Simulation summary

| compound | symmetry | case | method | remark | cell volume per atom [A^3/atom] | expt. |
|---|---|---|---|---|---|---|
| TlRbSn2O3 | R-3m, #166 | - | MACE-MPA-0 (machine-learned potential) | - | 24.4 | - |
| Sc2AlGaN4 | Pm, #6 | - | PBEsol | - | 12.3 | - |
| MgZnHg2Te4 | I-42m, #121 | - | PET-MAD-S 1.6+D3(BJ) (machine-learned potential) | - | 32.6 | - |
| Rb2CaSe2O8 | R-3m, #166 | (0001) biaxial strain, ε = -0.75% | PET-OMat-S (machine-learned potential) | - | 16.4 | - |
| Co2NiGe | P4/mmm, #123 | - | PBEsol | doubtful: it relaxed to a cell whose proportions differ from the given one's by over 8% | 10.9 | - |
| Ca6SbP5 | P31m, #157 | - | BLYP | - | 27.1 | - |
| InGaBi2 | P3m1, #156 | - | LDA | - | 33.4 | - |
| La2MnCo3As4 | P-4m2, #115 | - | PBEsol | - | 16.5 | - |
| RuIr8 | I4/mmm | - | PBEsol | - | 14.0 | - |
| D022-ordered CrNi3 | - | - | r2SCAN | - | 10.9 | - |
| BaMgIn3 | I-4m2, #119 | - | PBEsol | - | 28.3 | - |
| Y4GaAlN6 | C2/m, #12 | - | r2SCAN | - | 12.9 | - |
| CaSiP2O8 | C2/c, #15 | - | PBEsol | - | 11.1 | - |
| chromium (Cr) | Im-3m, #229 | (001) biaxial strain, ε = +1% | PBEsol | - | 11.3 | unstrained Cr (Im-3m): volume 11.99 Å³/atom (diffraction) |
| Sn4Pb2STe5 | P3m1, #156 | - | MACE-MPA-0 (machine-learned potential) | - | 32.5 | - |
| BaAu2 | P6/mmm | - | PBEsol | doubtful | 27.2 | volume 27.44 Å³/atom (diffraction) |
| face-centered cubic nickel | - | uniaxially strained by -0.75% along [111] | MACE-MPA-0 (machine-learned potential) | - | 10.9 | unstrained Ni (Fm-3m): volume 10.94 Å³/atom (diffraction) |
| KLiZn3O4 | Cm, #8 | (001) biaxial strain, ε = +1% | PBEsol | - | 12.4 | - |
| A15 V3Ge | Pm-3n, #223 | - | r2SCAN | - | 13.3 | volume 13.55 Å³/atom (diffraction) |
| K2VFCl4 | P4/mmm, #123 | - | SevenNet-0 (machine-learned potential) | - | 27.6 | - |
| NbRu2RhAl2 | P4mm, #99 | - | PET-OMat-S (machine-learned potential) | - | 14.5 | - |
| SrFe7O12 | Im-3, #204 | - | MACE-MPA-0 (machine-learned potential) | - | 10.9 | - |
| Cu3RuF7 | Cm, #8 | - | PBEsol | - | 12.7 | - |
| chalcopyrite ZnGeP2 | I-42d | -0.5% biaxial strain in the (110) plane | PBEsol | - | 19.6 | unstrained ZnGeP2 (I-42d): volume 20.05 Å³/atom (diffraction) |
| Mg3Hg5S8 | R3m | at 1 GPa | r2SCAN | - | 24.4 | - |
| Lu2FeGaC | P4/mmm, #123 | - | PET-OMat-S (machine-learned potential) | - | 16.8 | - |
| C18H4I4N4S4 | P-1, #2 | pressure: 2 GPa | PET-MAD-S 1.6+D3(BJ) (machine-learned potential) | - | 14.2 | - |
| Ga4Al3InAs6Sb2 | Cm, #8 | uniaxially strained by +1.2% along [100] | r2SCAN | - | 25.2 | - |
| L12 FePd3 | - | - | MACE-MPA-0 (machine-learned potential) | - | 14.8 | - |
| chlorine (Cl) | Cmce, #64 | uniaxially strained by +1.5% along [100] | HSE06+D3 | doubtful: the cell may not be fully relaxed | 32.0 | unstrained Cl (Cmce): volume 28.86 Å³/atom (113 K, diffraction) |
| galena (lead sulfide) | Fm-3m, #225 | (110) biaxial strain, ε = -0.5% | PET-MAD-S 1.6 (machine-learned potential) | - | 26.6 | unstrained PbS (Fm-3m): volume 25.91 Å³/atom (150 K, diffraction) |
| C24H18N6 | P-1 | -1.2% biaxial strain in the (010) plane | rVV10 | - | 9.6 | unstrained C24H18N6 (P-1): volume 10.20 Å³/atom (298 K, diffraction) |